Computed values

Calculations on Fe(OH)Br (C2/m) with r²SCAN+U+rVV10 yield a largest atomic moment of 3.43 μB, a magnetisation of 0.00 T and a lead of parallel spins over the best other order of -4 meV per magnetic atom.
With r²SCAN+U, we obtain for F₆FeMn (C2/c) a largest atomic moment of 4.08 μB, a magnetisation of 0.00 T and a lead of parallel spins over the best other order of -61 meV per magnetic atom.
Calculations on FeScGeSe5 (Cmc21) with r²SCAN+rVV10 yield a largest atomic moment of 3.44 μB, a magnetisation of 0.00 T and a lead of parallel spins over the best other order of -314 meV per magnetic atom.
With r²SCAN, we obtain for Ni₅Sr (Pnma) a largest atomic moment of 0.71 μB, a magnetisation of 0.36 T, a size of the spin polarisation at Fermi level of 64 % and a lead of parallel spins over the best other order of 12 meV per magnetic atom.
With r²SCAN, we obtain for As₃Fe₄GeLi₄ (P4mm) a largest atomic moment of 2.74 μB, a magnetisation of 0.00 T, a size of the spin polarisation at Fermi level of 0.00 % and a lead of parallel spins over the best other order of -108 meV per magnetic atom.
Calculations on CoFeSe₃ (C2/m) with r²SCAN+rVV10 (remark: the magnetic order is undecided) yield a largest atomic moment of 3.42 μB, a magnetisation of 0.16 T, a size of the spin polarisation at Fermi level of 79 % and a lead of parallel spins over the best other order of -107 meV per magnetic atom.
With r²SCAN, we obtain for CoN₅Ti₂Y₂ (C2/m) a largest atomic moment of 1.77 μB, a magnetisation of 0.00 T, a size of the spin polarisation at Fermi level of 0.00 % and a lead of parallel spins over the best other order of -6 meV per magnetic atom.
With r²SCAN+U+rVV10, we obtain for F₇LaV (P1̄) (remark: the magnetic order is undecided) a largest atomic moment of 0.77 μB, a magnetisation of 0.09 T and a lead of parallel spins over the best other order of 0.0 meV per magnetic atom.
With r²SCAN+rVV10, we obtain for ScMn3P3 (R3m) a largest atomic moment of 4.07 μB, a magnetisation of 0.00 T, a size of the spin polarisation at Fermi level of 0.00 % and a lead of parallel spins over the best other order of -197.9 meV per magnetic atom.
Calculations on FeO₆SnTi (P2₁) with r²SCAN+U+rVV10 yield a largest atomic moment of 3.87 μB, a magnetisation of 0.06 T and a lead of parallel spins over the best other order of -124 meV per magnetic atom.
Calculations on Cu₃O₃V (P6₃/mmc) with r²SCAN+U (remark: the magnetic order is undecided) yield a largest atomic moment of 1.70 μB, a magnetisation of 0.29 T, a size of the spin polarisation at Fermi level of 63 % and a lead of parallel spins over the best other order of 1 meV per magnetic atom.
Calculations on AlTi₂V₅ (P4/mmm) with GGA-PBEsol yield a largest atomic moment of 0.93 μB, a magnetisation of 0.00 T, a size of the spin polarisation at Fermi level of 0.00 % and a lead of parallel spins over the best other order of -13 meV per magnetic atom.
Calculations on Mn2NiSi3 (P212121) with r²SCAN yield a largest atomic moment of 2.20 μB, a magnetisation of 0.00 T, a size of the spin polarisation at Fermi level of 0.00 % and a lead of parallel spins over the best other order of -26 meV per magnetic atom.
Calculations on GdO₄Zn₃ (P2₁/m) with r²SCAN (remark: the magnetic order is undecided) yield a largest atomic moment of 6.82 μB, a magnetisation of 0.00 T, a size of the spin polarisation at Fermi level of 0.00 % and a lead of parallel spins over the best other order of -6 meV per magnetic atom.
Calculations on Bi2NiMnO6 (R3) with r²SCAN+U yield a largest atomic moment of 2.75 μB, a magnetisation of 0.49 T and a lead of parallel spins over the best other order of 18 meV per magnetic atom. In the lab, Bi2NiMnO6 (C2) shows a saturation moment per atom of 0.4 μB (bulk).
Calculations on AlGaNi₂S₅ (P6₃mc) with r²SCAN yield a largest atomic moment of 1.34 μB, a magnetisation of 0.00 T and a lead of parallel spins over the best other order of -153 meV per magnetic atom.
With r²SCAN, we obtain for MnGa2Si3 (P2) a largest atomic moment of 1.79 μB, a magnetisation of 0.03 T and a size of the spin polarisation at Fermi level of 5 %.
Calculations on AuMnSi₂ (Pmm2) with r²SCAN (remark: the magnetic order is undecided) yield a largest atomic moment of 4.31 μB, a magnetisation of 0.15 T, a size of the spin polarisation at Fermi level of 12 % and a lead of parallel spins over the best other order of -7 meV per magnetic atom.
Calculations on CuIrO₃ (Fd3̄m) with r²SCAN yield a largest atomic moment of 0.58 μB, a magnetisation of 0.41 T, a size of the spin polarisation at Fermi level of 95 % and a lead of parallel spins over the best other order of 11 meV per magnetic atom.
With r²SCAN+U, we obtain for Co8(AsPO7)(P2O7)3 (P1) (remark: the magnetic order is undecided) a largest atomic moment of 2.65 μB, a magnetisation of 0.00 T and a lead of parallel spins over the best other order of -3 meV per magnetic atom.
Calculations on monoclinic MnMoO₆Sr₂ with r²SCAN+U yield a largest atomic moment of 4.16 μB, a magnetisation of 0.00 T and a lead of parallel spins over the best other order of -14 meV per magnetic atom. In experiments on it, the ordered moment is 4.17 μB (for Mn, 1.8 K, neutron powder diffraction).
Calculations on Fe₃Ni (P6₃/mmc) with r²SCAN yield a largest atomic moment of 2.97 μB, a magnetisation of 2.32 T, a size of the spin polarisation at Fermi level of 66 % and a lead of parallel spins over the best other order of 102 meV per magnetic atom.
With r²SCAN, we obtain for Ba3NiTe4 (I-4m2) a largest atomic moment of 0.76 μB, a magnetisation of 0.00 T, a size of the spin polarisation at Fermi level of 1 % and a lead of parallel spins over the best other order of -19 meV per magnetic atom.
With r²SCAN+rVV10, we obtain for Cr₂SnTe₅ (P3) (remark: the magnetic order is undecided) a largest atomic moment of 3.05 μB, a magnetisation of 0.09 T, a size of the spin polarisation at Fermi level of 16 % and a lead of parallel spins over the best other order of -2 meV per magnetic atom.